Calculations on InScAl2N4 in P-42m with PBEsol yield a crystal density of 4.486 g/cc, a nearest-neighbor distance averaged over all atoms of 1.967 angstrom, a length of lattice vector a of 4.588 angstrom, a cell length c of 4.744 angstrom and a ⟨d⟩ from the Sc site to its 4 NNs of 2.072 angstrom.
With PBE+D3(BJ), we obtain for TaReS3Se in P3m1 a crystal density of 8.133 g/cc, a nearest-neighbor distance averaged over all atoms of 2.447 angstrom, a length of lattice vector a of 3.289 angstrom, a cell length c of 23.64 angstrom and a ⟨d⟩ from the Ta site to its 6 NNs of 2.489 angstrom.
With PBE, we obtain for ZnZr2NiIn in Cmmm a crystal density of 7.626 g/cc, a nearest-neighbor distance averaged over all atoms of 2.632 angstrom, a length of lattice vector a of 10.24 angstrom, a b lattice parameter of 10.37 angstrom, a cell length c of 3.456 angstrom and a ⟨d⟩ from the Zn site to its 9 NNs of 2.835 angstrom.
With PBE, we obtain for Ni5CuSb2 in Amm2 a crystal density of 9.376 g/cc, a nearest-neighbor distance averaged over all atoms of 2.573 angstrom, a length of lattice vector a of 4.280 angstrom, a b lattice parameter of 5.384 angstrom, a cell length c of 9.230 angstrom and a ⟨d⟩ from the Sb site to its 12 NNs of 2.675 angstrom.
Calculations on PbHfO3 in P4mm with PBEsol yield a crystal density of 10.28 g/cc, a nearest-neighbor distance averaged over all atoms of 2.134 angstrom, a length of lattice vector a of 4.098 angstrom, a cell length c of 4.172 angstrom and a shortest Pb nearest-neighbor distance of 2.572 angstrom.
Calculations on cubic perovskite KNiF3 in Pm-3m with PBE yield a crystal density of 3.852 g/cc, a nearest-neighbor distance averaged over all atoms of 2.196 angstrom, a length of lattice vector a of 4.056 angstrom and a ⟨d⟩ from the Ni site to its 6 NNs of 2.028 angstrom. In the lab, it shows a density of 3.986 g/cm³ (cubic perovskite, 298 K, X-ray density) and a = 4.01 Å (perovskite).
Calculations on CsAgO in I4/mmm (started as I4/m) with PBEsol yield a crystal density of 5.404 g/cc, a nearest-neighbor distance averaged over all atoms of 2.338 angstrom, a length of lattice vector a of 10.13 angstrom, a cell length c of 6.145 angstrom and a shortest Ag nearest-neighbor distance of 2.035 angstrom. In experiments on it, a = 10.243, c = 6.168 Å. In experiments on CsAgO (KAgO type, I-4), the density is 5.1 g/cm³ (directly measured density).
Calculations on Y2ScInN4 in Cmme with r²SCAN yield a crystal density of 6.087 g/cc, a nearest-neighbor distance averaged over all atoms of 2.343 angstrom, a length of lattice vector a of 6.720 angstrom, a b lattice parameter of 9.491 angstrom and a cell length c of 6.734 angstrom.
With PBE, we obtain for TaWMo2 in Fm-3m a crystal density of 14.10 g/cc, a nearest-neighbor distance averaged over all atoms of 2.771 angstrom, a length of lattice vector a of 6.400 angstrom and a ⟨d⟩ from the Ta site to its 8 NNs of 2.771 angstrom.
With r²SCAN, we obtain for Pd in Fm-3m (remark: doubtful) a crystal density of 11.80 g/cc. As measured, it has a density of 12 g/cm³ (near STP).
Calculations on Ni2NCl in P-4m2 with PBEsol yield a crystal density of 5.589 g/cc, a nearest-neighbor distance averaged over all atoms of 1.960 angstrom, a length of lattice vector a of 2.919 angstrom, a cell length c of 5.817 angstrom and a ⟨d⟩ from the Cl site to its 4 NNs of 2.300 angstrom.
Calculations on AuTlS2 in P3m1 with PBE+D3(BJ) yield a crystal density of 7.641 g/cc, a nearest-neighbor distance averaged over all atoms of 2.524 angstrom, a length of lattice vector a of 4.164 angstrom, a cell length c of 6.735 angstrom and a ⟨d⟩ from the Tl site to its 4 NNs of 2.634 angstrom.
With PBEsol, we obtain for RuWCN in Pmm2 a crystal density of 12.97 g/cc, a nearest-neighbor distance averaged over all atoms of 2.144 angstrom, a length of lattice vector a of 2.808 angstrom, a b lattice parameter of 2.924 angstrom, a cell length c of 4.848 angstrom and a ⟨d⟩ from the Ru site to its 6 NNs of 2.175 angstrom.
Calculations on TiV in Cmmm with PBE yield a crystal density of 5.410 g/cc, a nearest-neighbor distance averaged over all atoms of 2.698 angstrom, a length of lattice vector a of 3.119 angstrom, a b lattice parameter of 4.403 angstrom, a cell length c of 4.416 angstrom and a shortest V nearest-neighbor distance of 2.698 angstrom.
Calculations on KCo2Zn9 in P6/mmm with PBEsol yield a crystal density of 6.080 g/cc, a nearest-neighbor distance averaged over all atoms of 2.486 angstrom, a length of lattice vector a of 7.997 angstrom, a cell length c of 3.676 angstrom and an average distance from the Zn site to its first coordination shell of 2.719 angstrom.
Calculations on HfSnS3Se in P3m1 with rVV10 yield a crystal density of 5.425 g/cc, a nearest-neighbor distance averaged over all atoms of 2.618 angstrom, a length of lattice vector a of 3.734 angstrom, a cell length c of 11.97 angstrom and a ⟨d⟩ from the Hf site to its 6 NNs of 2.638 angstrom.
Calculations on NiMo in P4/mmm with PBEsol yield a crystal density of 10.09 g/cc, a nearest-neighbor distance averaged over all atoms of 2.606 angstrom, a length of lattice vector a of 2.606 angstrom, a cell length c of 3.750 angstrom and a ⟨d⟩ from the Mo site to its 12 NNs of 2.621 angstrom.
With PBE, we obtain for PtPdCl8 in Imm2 a crystal density of 4.039 g/cc, a nearest-neighbor distance averaged over all atoms of 2.326 angstrom, a length of lattice vector a of 7.817 angstrom, a b lattice parameter of 8.027 angstrom, a cell length c of 7.667 angstrom and an average distance from the Cl site to its first coordination shell of 2.393 angstrom.
With PBE, we obtain for ZrNb3Si2Ge2 in Pmm2 (at 12 GPa) a crystal density of 7.495 g/cc, a nearest-neighbor distance averaged over all atoms of 2.603 angstrom and a ⟨d⟩ from the Nb site to its 12 NNs of 2.844 angstrom.
Calculations on Cd3Al in P4/mmm with PBE yield a crystal density of 7.040 g/cc, a nearest-neighbor distance averaged over all atoms of 3.071 angstrom, a length of lattice vector a of 3.131 angstrom, a cell length c of 8.763 angstrom and a ⟨d⟩ from the Cd site to its 12 NNs of 3.135 angstrom.
With PBE, we obtain for HfMnZn in Ama2 a crystal density of 10.87 g/cc, a nearest-neighbor distance averaged over all atoms of 2.526 angstrom, a length of lattice vector a of 8.183 angstrom, a b lattice parameter of 8.742 angstrom, a cell length c of 5.104 angstrom and a ⟨d⟩ from the Hf site to its 16 NNs of 2.991 angstrom.
Calculations on NiAs-type RhBi with PBE yield a crystal density of 11.95 g/cc, a nearest-neighbor distance averaged over all atoms of 2.806 angstrom, a length of lattice vector a of 4.179 angstrom, a cell length c of 5.732 angstrom and a ⟨d⟩ from the Rh site to its 8 NNs of 2.821 angstrom. Measurements on RhBi (P63/mmc) find a density of 12.65 g/cm³ (pycnometric) and a = 4.075, c = 5.669 Å (NiAs type).
Calculations on ordered In0.25Al0.75As in Pm with r²SCAN yield a crystal density of 4.260 g/cc, a nearest-neighbor distance averaged over all atoms of 2.473 angstrom, a length of lattice vector a of 6.709 angstrom, a b lattice parameter of 4.074 angstrom, a cell length c of 7.065 angstrom and an angle β between the conventional lattice vectors a and c of 90.05 degrees.
With PBEsol, we obtain for Ta in Im-3m a crystal density of 16.95 g/cc, a nearest-neighbor distance averaged over all atoms of 2.845 angstrom, a length of lattice vector a of 3.285 angstrom and a ⟨d⟩ from the Ta site to its 8 NNs of 2.845 angstrom. Experiment gives Ta (Im-3m) a density of 16.6 g/cm³ (cubic) and a = 3.3 Å (bcc, 298 K).